PBE+D3(BJ) gives willemite-II silicon nitride ((110) plane strained biaxially by -4.5%) an electron effective mass of 0.57 electron masses. Experiment gives Si3N4 (amorphous) an electron mass of 0.5 m_e (film, approximate value).
DFT-PBEsol gives FeRhNi2 intermetallic [F-43m] a magnetic moment of 1.22 μB per atom.
PET-OMat-S (machine-learned potential) predicts that RuCo2 intermetallic [Fm-3m] has a formation energy of 0.76 eV per atom.
DFT-PBEsol predicts that FeCuBaYO5 [P4mm] ((001) plane strained biaxially by -1.2%) has a volume of 12.3 Å³ per atom.
r2SCAN+rVV10 gives the calcium manganese nitride Ca2Mn2N [P4/mmm] ((001) plane strained biaxially by +1%) a density of states within about 0.4 eV of the Fermi level of 0.647 states/eV per atom.
DFT-PBEsol predicts that sodium lanthanum titanate [Amm2] (remark: doubtful) has a hole mass (harmonic mean over directions) of 1.216 m_e.
PET-OMat-S (machine-learned potential) gives the lanthanum iron aluminum oxide LaFeAl2O6 [Fm-3m] (remark: not the ground state) a lowest optical phonon at the zone centre (negative if imaginary) of -266.4 cm⁻¹.
revPBE gives the potassium sodium tungsten chloride KNaWCl6 [F-43m] (remark: doubtful: it includes the strain energy of another functional's geometry) a formation energy of -1.14 eV per atom.
PBE+D3(BJ) predicts that bismuth tellurochloride [P6_3mc] has a lattice constant a of 4.244 Å, a lattice constant c of 12.46 Å, a density of 6.357 g/cm³, a mean distance to the nearest neighbour of 2.990 Å, a shortest distance from Bi to its first shell of neighbours of 2.976 Å and a longest distance from Bi to its first shell of neighbours of 3.019 Å. Measurements on it find a = 4.245, c = 12.399 Å (hexagonal layered low-pressure phase, single crystal, single-crystal XRD).
DFT-r2SCAN gives ordered Hf0.5Zr0.5O2 [Pc] ((100) plane strained biaxially by -2%) (remark: doubtful) a hole mass (harmonic mean over directions) of 2.886 m_e.
DFT-PBE gives Ga3InSe3S [P3m1] an electron effective mass of 0.12 electron masses.
DFT-PBE predicts that ZrCS [C2/m] ((001) plane strained biaxially by -1%) has a volume of 14.9 Å³ per atom.
DFT-PBE predicts that WZ indium phosphide has a bulk modulus of 61 GPa. Experiment gives InP (F-43m) a bulk modulus of 71 GPa (from measured elastic constants).
DFT-r2SCAN predicts that Pt3ZnO6 [Cmmm] (+0.5% uniaxial strain along [100]) has an energy relative to the unstrained cell of 0.224 meV/atom and a uniaxial stress, positive in tension of 1.416 GPa.
PW91 gives In4S5Se [C2] an electron effective mass of 0.07 electron masses.
MACE-MPA-0 (machine-learned potential) gives TiSi [Cmmm] (-3.6% uniaxial strain along [001], other dimensions held) a lowest optical phonon at the zone centre (negative if imaginary) of 174.3 cm⁻¹.
DFT-PBEsol gives ZrSi2O6 [C222] an electron effective mass of 0.62 electron masses.
DFT-PBE gives Hg3STe2 [I-4m2] a bulk modulus of 38 GPa.
DFT-PBE gives MnP-type palladium monogermanide [Pnma] a volume of 16.6 Å³ per atom. In the lab, it shows a volume of 15.75 Å³/atom (diffraction).
DFT-PBEsol gives the strontium titanium nitride SrTiN2 [P4/nmm] (under 5 GPa) (remark: doubtful) a mean electronic relative permittivity of 10.27 and a long-wavelength refractive index (mean over directions) of 3.204.
DFT-r2SCAN predicts that ordered Cd0.25Zn0.75O [I-42m] (remark: doubtful) has a lattice constant c of 9.293 Å.
DFT-PBE gives CaMgB8 [Pmn21] (-0.5% biaxial strain in the (001) plane) an energy relative to the unstrained cell of 0.527 meV/atom and a mean in-plane stress, positive in tension of -1.677 GPa.
PW91 gives zinc-blende GaAs [F-43m] (-2.4% biaxial strain in the (001) plane) a volume of 23.5 Å³ per atom. In the lab, unstrained GaAs (F-43m) shows a volume of 22.59 Å³/atom (diffraction).
DFT-r2SCAN gives Ge2Sc2Te5 [P-3m1] a hole mass (harmonic mean over directions) of 0.399 m_e.